First-principles data

tetragonal terbium phosphate by PBE+D3 (remark: the highest polar mode's) -> Γ-point TO mode frequency 1024 cm-1
β-ferrous sulfate by PBE0 -> calculated E_gap 4.87 eV
galenobismutite (PbBi₂S₄) by MS2 -> polycrystalline shear modulus G 19.7 GPa, polycrystalline Young's modulus E 47.4 GPa, isotropic Poisson ratio ν 0.202, elastic tensor component C11 29.1 GPa, elastic tensor component C12 27.9 GPa, elastic tensor component C13 -2.7 GPa
α-bismuth triborate (C2, No. 5) by BLYP (remark: it relaxed far from the starting structure) -> calculated E_gap 3.92 eV [measured: band gap = 4.55 eV (single crystal)]
Tl₄CdI₆ (P4/mnc, No. 128) by PBE0 -> calculated E_gap 3.52 eV [measured: band gap = 2.8 eV]
NaCeP₂Se₆ (P2₁/c, No. 14), at the r2SCAN+rVV10 geometry by CAM-B3LYP -> calculated E_gap 5.72 eV
A15 Zr₃Au (Pm-3n, No. 223) by RPBE -> lattice parameter a 5.564 angstrom [measured: a = 5.482 Å (A15)]
orthorhombic PdSe2 (Pbca) by DFT-PBE -> volume per atom 24.9 Å³/atom [measured: volume = 21.20 Å³/atom (diffraction)]